PBE run on ZnCdMgS3 in P3m1 (remark: without LO-TO splitting) finished: top optical phonon = 355 cm⁻¹
PBEsol run on HgCdSe2 in R3m (remark: without LO-TO splitting) finished: top optical phonon = 182 cm⁻¹
r²SCAN run on Na3As (sodium arsenide) in P63/mmc, in the Na3Sb lattice (remark: without LO-TO splitting) finished: top optical phonon = 179 cm⁻¹
optB88-vdW run on 1T-tantalum diselenide in P-3m1, +2% isotropic strain within the (0001) plane (remark: without LO-TO splitting) finished: top optical phonon = 239 cm⁻¹
PBEsol run on SbAlNP in P3m1 (remark: without LO-TO splitting) finished: top optical phonon = 596 cm⁻¹
PET-OMat-S (machine-learned potential) run on Cu3Co in I4/mmm (remark: without LO-TO splitting) finished: top optical phonon = 260 cm⁻¹
PBEsol run on CuAu-type GaInAs2, -0.8% isotropic strain within the (001) plane (remark: without LO-TO splitting) finished: top optical phonon = 242 cm⁻¹
LDA run on K2O (potassium oxide) in Fm-3m (remark: without LO-TO splitting) finished: top optical phonon = 233 cm⁻¹
PBE run on spinel hafnium(IV) nitride (remark: without LO-TO splitting) finished: top optical phonon = 797 cm⁻¹
GFN1-xTB (tight binding) run on SnSi3C4 in Pmm2 (remark: without LO-TO splitting) finished: top optical phonon = 850 cm⁻¹
r²SCAN run on ZnMg5Se6 in P4/mmm (remark: without LO-TO splitting) finished: top optical phonon = 281 cm⁻¹
MACE-MPA-0 (machine-learned potential) run on spinel tricobalt tetrasulfide, +0.75% isotropic strain within the (001) plane (remark: without LO-TO splitting) finished: top optical phonon = 369 cm⁻¹ [measured: Co3S4 (cubic thiospinel, Fd-3m): highest zone-centre phonon 389 cm⁻¹ (film, Raman spectroscopy)]
PBE run on K2Mg2PSb in P3m1 (remark: without LO-TO splitting) finished: top optical phonon = 305 cm⁻¹
PBEsol run on B2 FeRh in Pm-3m, -3% biaxial strain in the (001) plane (remark: without LO-TO splitting) finished: top optical phonon = 214 cm⁻¹
PBEsol run on anatase-type tin dioxide, in the ZrO2 lattice (remark: without LO-TO splitting) finished: top optical phonon = 710 cm⁻¹ [measured: unstrained SnO2 (rutile, P42/mnm): highest zone-centre phonon 776 cm⁻¹ (B2g Raman)]
Stillinger-Weber (force field) run on ZnCdSSe in P3m1 (remark: without LO-TO splitting) finished: top optical phonon = 425 cm⁻¹
PET-OMat-S (machine-learned potential) run on ZrSi5C6 in P3m1 (remark: without LO-TO splitting) finished: top optical phonon = 880 cm⁻¹
PBEsol run on Co6YCeB4 in P6/mmm (remark: without LO-TO splitting) finished: top optical phonon = 665 cm⁻¹
PET-OMAD-S+D3(BJ) (machine-learned potential) run on RuZrN2 in R-3m (remark: without LO-TO splitting) finished: top optical phonon = 636 cm⁻¹
rev-vdW-DF2 run on InBr (indium(I) bromide) in Cmcm, uniaxially strained by +2% along [100] (remark: without LO-TO splitting) finished: top optical phonon = 97 cm⁻¹
MACE-MPA-0 (machine-learned potential) run on SnZn2SiO6 in R3 (remark: without LO-TO splitting) finished: top optical phonon = 659 cm⁻¹
PET-MAD-S 1.6 (machine-learned potential) run on Sn2Cu2Ag3Pd in Pm (remark: without LO-TO splitting) finished: top optical phonon = 180 cm⁻¹
PET-OMAD-S (machine-learned potential) run on 2H-copper indium oxide, -2% isotropic strain within the (0001) plane (remark: without LO-TO splitting) finished: top optical phonon = 708 cm⁻¹ [measured: unstrained CuInO2 (3-layer polytype, R-3m): highest zone-centre phonon 678 cm⁻¹ (powder, Raman)]
SevenNet-l3i5 (machine-learned potential) run on HgZnO2 in P3m1 (remark: without LO-TO splitting) finished: top optical phonon = 520 cm⁻¹
PET-OMat-S (machine-learned potential) run on NbTa3Ge4 in Pmmm (remark: without LO-TO splitting) finished: top optical phonon = 253 cm⁻¹
PBEsol run on NiB (nickel monoboride) in P63/mmc, ε_biax = +3% in the (0001) plane, all other strains zero (remark: without LO-TO splitting) finished: top optical phonon = 1019 cm⁻¹
PET-OMat-S (machine-learned potential) run on AlScLa2O6 in P4/mmm (remark: without LO-TO splitting) finished: top optical phonon = 725 cm⁻¹
PET-OMat-S (machine-learned potential) run on In2Sc3N5 in R-3m (remark: without LO-TO splitting) finished: top optical phonon = 623 cm⁻¹
PBE run on LiNa4Br5 in I4/mmm, uniaxially strained by +0.5% along [001] (remark: without LO-TO splitting) finished: top optical phonon = 223 cm⁻¹
r²SCAN run on GeSi3 in C2/m, 1 GPa (remark: without LO-TO splitting) finished: top optical phonon = 514 cm⁻¹ [measured: Si0.75Ge0.25 (diamond-type random alloy, Fd-3m): highest zone-centre phonon 502 cm⁻¹ (film, 300 K, Raman scattering)]
PBE run on SnI2 (tin(II) iodide), isolated sheet (remark: without LO-TO splitting) finished: top optical phonon = 139 cm⁻¹
PET-MAD-S 1.6 (machine-learned potential) run on Ga2YN3 in P-3m1 (remark: without LO-TO splitting) finished: top optical phonon = 664 cm⁻¹